First-principles data

With vdW-DF, we obtain for SrZnO₂ (strontium zincate) (R-3m) ((10-10) plane strained biaxially by +1%) a volume per atom of 20 A^3/atom. As measured, unstrained SrZnO2 (Pnma) has a volume of 13.90 Å³/atom (diffraction).
With HSE06 hybrid DFT, we obtain for Pd₂Au₈InSn (P-1) a calculated band gap of 0.0 eV.
Calculations on K₂Ag₂ThS₄ (C2/m) with HSE06 hybrid DFT (remark: without LO-TO splitting) yield an ω_max(Γ) of 286 cm⁻¹.
Calculations on CaMgTl2Br6 (R-3) with r2SCAN meta-GGA yield a hole eff. mass (directional harmonic avg.) of 2.638 m_e, a G_Hill of 5.38 GPa, a polycrystalline Young's modulus (Hill) of 15.03 GPa, an elastic constant C11 of 38.78 GPa, an elastic constant C12 of 25.51 GPa and an elastic constant C13 of 16.14 GPa.
With PBE0, we obtain for Mg2Zn3SSe4 (R3m) (+0.8% biaxial strain in the (10-10) plane) a calculated direct gap Eg,dir of 3.212 eV, an E(ε) − E(0) of 0.952 meV/atom and a mean in-plane normal stress in the tension-positive convention of 0.802 GPa.
With DFT (PBEsol), we obtain for MgZnSn₂O₆ (R3) an elastic constant C13 of 89.59 GPa, an elastic constant C33 of 218.9 GPa, an elastic constant C44 of 49.40 GPa, a ν_VRH of 0.320, a polycrystalline P-wave velocity of 6.239 km s⁻¹ and an aggregate shear-wave velocity VS of 3.207 km s⁻¹.
With vdW-DF3-opt1, we obtain for HfTeHBr (R3m) a hole eff. mass (directional harmonic avg.) of 0.712 m_e.
Calculations on Li₂RbPSeS₃ (Cm) with DFT (PBEsol) yield a hole eff. mass (directional harmonic avg.) of 1.328 m_e, a G_Hill of 14.27 GPa, a polycrystalline Young's modulus (Hill) of 36.71 GPa, a frequency of the highest optical mode at Γ in the computed cell of 533.4 cm⁻¹, a mixing enthalpy with respect to I-42m Li₂RbPS₄ and I-42m Li₂RbPSe₄ of 2.185 meV/atom and a ν_VRH of 0.286.
Calculations on Ge₅Si (P3m1) (uniaxial [0001] strain of +1.6%) with PET-OMat-S (machine-learned potential) yield a volume per atom of 24 A^3/atom.
With DFT-LDA, we obtain for L12 TiCo3 (Pm-3m) (+1.2% biaxial strain in the (110) plane) a total magnetic moment per atom of 0.6 μB/atom.
Calculations on SrTa₂SO₅ (Cm) with DFT (PBEsol) yield a formation energy from the elements of -2.7 eV atom⁻¹.
Calculations on NaKInGaF₆ (F-43m) with DFT-LDA yield an average high-frequency dielectric constant of 2.864, a mean long-wavelength refractive index of 1.692 and an optical anisotropy Δn (ne − no) of 0.000.
With DFT (PBEsol), we obtain for TiNiB (Cmcm) a bulk modulus K of 223 GPa.
With DD-RSH-CAM, we obtain for Mg₂CdHgSe₄ (Pm) (under biaxial strain of +1.5% in the (100) plane, other dimensions fixed) a calculated band gap of 2.3 eV.
With r2SCAN meta-GGA, we obtain for AcHgO₆I (P312) a hole eff. mass (directional harmonic avg.) of 4.505 m_e.
Calculations on Ba₃SrNb₂O₉ (P-3m1) (uniaxial [11-20] strain of +3%) with mBEEF yield a calculated direct gap Eg,dir of 3.399 eV.
Calculations on Ti₂W₃S₄Se₆ (P3m1) with r²SCAN+rVV10 yield a bulk modulus K of 44 GPa.
With HSE06 hybrid DFT, we obtain for CoNiCu₈ (P2/m) a DOS within ~0.2 eV of EF of 0.247 states/eV per atom, a near-EF spin polarization of -13.97 % and a largest single-site spin moment (m_max) of 2.235 μ_B.
With HSE06 hybrid DFT, we obtain for FeC4O4 (Ibam) (on the lattice of RuC4O4) a calculated direct gap Eg,dir of 2.742 eV.
With RS-DDH+SOC, we obtain for LaBiAl2O6 (Imm2) (-1.5% uniaxial strain along [100]) a calculated direct gap Eg,dir of 4.804 eV.
Calculations on InPb (P4/mmm) (fixed InSn cell) with AM05 (remark: without LO-TO splitting) yield an ω_max(Γ) of 97 cm⁻¹.
Calculations on SrMg₅Bi₄ (P-3m1) with DFT (PBEsol) yield an elastic constant C44 of 17.07 GPa, a ν_VRH of 0.297, a polycrystalline P-wave velocity of 3.245 km s⁻¹, an aggregate shear-wave velocity VS of 1.742 km s⁻¹ and a Debye characteristic temperature from elastic data of 187.6 K.
With DFT (PBEsol), we obtain for Rb₂K₂SeS (Pmn2₁) ((010) plane strained biaxially by -0.5%) an E(ε) − E(0) of 0.199 meV/atom and a mean in-plane normal stress in the tension-positive convention of -0.193 GPa.
With SevenNet-0 (machine-learned potential), we obtain for GeTiO₄ (Cc) ((100) plane strained biaxially by -2%) an E(ε) − E(0) of 0.596 meV/atom and a mean in-plane normal stress in the tension-positive convention of -0.200 GPa.